{"compound": "WZ GaAs", "method": "MACE-MPA-0 (machine-learned potential)", "atomic volume [Å³/atom]": 23.7, "measured": "GaAs (F-43m): volume 22.59 Å³/atom (diffraction)"}
{"compound": "tetragonal HfTaB₂", "space_group": "P4/mmm", "system": "fixed HfTaC₂ cell", "method": "MACE-MPA-0 (machine-learned potential)", "stiffness matrix element C44 [GPa]": 93.38, "VRH Poisson's ratio": 0.309, "longitudinal wave velocity of the polycrystalline aggregate [km/s]": 6.503, "aggregate shear-wave velocity VS [km/s]": 3.418, "θD from the mean sound velocity [K]": 500.0}
{"compound": "trigonal SiC₂", "space_group": "P3̄m1", "method": "Tersoff (force field)", "remark": "without LO-TO splitting", "ω_max(Γ) [1/cm]": 2277}
{"compound": "SiO2", "space_group": "P6322", "method": "GGA-PBE", "atomic volume [Å³/atom]": 16.3, "measured": "SiO2 (P3221): volume 12.55 Å³/atom (diffraction)"}